DFT results

(11-20)-oriented rhombohedral Li2Zn surface (space group No. 160), 7.1 Å thick film; PBE+D4; WF 3.04 eV
NY, thin film exposing the (001) face, thickness ≈ 15 Å, Ti substituted for the outermost Y; DFT (PBEsol) (remark: doubtful); WF 3.55 eV
ordered Zr0.5Ti0.5Si, thin film exposing the (100) face, roughly 7 angstroms thick, using the ordered phase's crystallographic axes, outermost titanium atoms replaced by tungsten; HSEsol; WF 4.06 eV
(11-20)-oriented rhombohedral C2ScTa surface (space group No. 166), 4.8 Å thick film; DFT (PBE); WF 3.93 eV
HfSe6TaZr, V_Se (q = 0) defect (next to 1 Hf and 2 Zr) in a sheet, periodic cell with 27 atoms; PW91; WF 5.01 eV
W2MoN3 (space group P-6m2), (11-20) surface, 5.7 Å film; DFT (PBE); WF 4.21 eV
Co3Si (space group P63/mmc), (0001) surface, 3.9 Å film; DFT (PBEsol); WF 4.94 eV
(11-20)-oriented rhombohedral C3Ga4 surface (space group No. 166), 5.1 Å thick film; DFT (PBE); WF 4.27 eV
(100)-oriented tetragonal Al2NbNi surface (space group No. 119), 5.7 Å thick film; DFT (PBEsol); WF 4.30 eV
TiHfCN (space group R3m), (11-20) surface, 9.5 Å film; r2SCAN meta-GGA; WF 3.22 eV
(001)-oriented orthorhombic Ni3Sn2 surface, 8.2 Å thick film; r2SCAN meta-GGA; WF 4.74 eV
(10-10)-oriented rhombohedral Hf2CH surface (space group No. 166), 5.7 Å thick film; DFT (PBEsol); WF 3.92 eV
(11-20)-oriented trigonal AgAl3Cu surface (space group No. 156), 8.4 Å thick film; PBE+D3(BJ); WF 4.58 eV
(010)-oriented orthorhombic InSe surface (space group No. 58), 16.6 Å thick film; PBE+D3(BJ); WF 4.17 eV [lab value: InSe (R3m): work function = 4.5 eV ((001) face, XPS secondary-electron cutoff)]
TaC, (110) film, about 8 Å thick, with W for the outermost Ta; r2SCAN meta-GGA; WF 4.71 eV
(101)-oriented tetragonal SiZr2 surface (space group No. 140), 10.3 Å thick film; DFT (PBE); WF 3.31 eV